Calculated properties

Formula	Symmetry	Case	Functional	Remark	Highest optical phonon frequency at Γ [cm⁻¹]	lab value
cotunnite-type CaH2	Pnma	-	DFT (PBEsol)	without LO-TO splitting	1141	-
rock-salt ZrN	-	uniaxially strained by -0.8% along [110]	rev-vdW-DF2	without LO-TO splitting	500	-
γ-MoC	P-6m2	-	PET-OMat-S (machine-learned potential)	without LO-TO splitting	586	-
AlB2	P6/mmm, #191	+0.75% isotropic strain within the (10-10) plane	DFT (PBEsol)	without LO-TO splitting	984	unstrained AlB2 (hexagonal AlB2-type, P6/mmm): highest zone-centre phonon = 980 cm⁻¹ (Raman scattering)
In2GaAlAs4	P-4m2, #115	-	SevenNet-l3i5 (machine-learned potential)	without LO-TO splitting	337	-
Cs2AgSbCl6 double perovskite	-	+3% isotropic strain within the (001) plane	DFT (PBEsol)	without LO-TO splitting	263	unstrained Cs2AgSbCl6 (Fm-3m): highest zone-centre phonon = 288 cm⁻¹ (powder, Raman)
NiAs-type TiS	-	+1.5% isotropic strain within the (0001) plane	r2SCAN meta-GGA	without LO-TO splitting	344	-
chalcopyrite ZnSiAs2	I-42d	-2% biaxial strain in the (100) plane	DFT (PBEsol)	without LO-TO splitting	403	-
δ-GaSe	-	biaxially strained by +2.4% in the (0001) plane, cell otherwise fixed	r2SCAN+D3(BJ)-ATM	without LO-TO splitting	300	unstrained GaSe (ε, P-6m2): highest zone-centre phonon = 308 cm⁻¹ (298 K, A1' mode, Raman)
BaSrHf2O6	Cmmm, #65	-	MACE-MPA-0 (machine-learned potential)	without LO-TO splitting	760	-
GaAlP2	R3m	on the lattice of GaAlAs2	DFT (PBEsol)	without LO-TO splitting	376	-
wurtzite AlAs	P6_3mc, #186	+2% isotropic strain within the (0001) plane	GFN1-xTB (tight binding)	without LO-TO splitting	336	unstrained AlAs (zinc blende, F-43m): highest zone-centre phonon = 363 cm⁻¹ (Raman)
Pb5As3H	P6_3/mcm, #193	-	PET-OMAD-S (machine-learned potential)	without LO-TO splitting	238	-
Ba2BiTaO6	R-3, #148	-	MACE-MPA-0+D3(BJ) (machine-learned potential)	without LO-TO splitting	742	-
SnSiO4	P-6m2	-	rigid-ion Morse (force field)	without LO-TO splitting	1046	-
Ge5C3	P-43m	-	PW91	without LO-TO splitting	575	-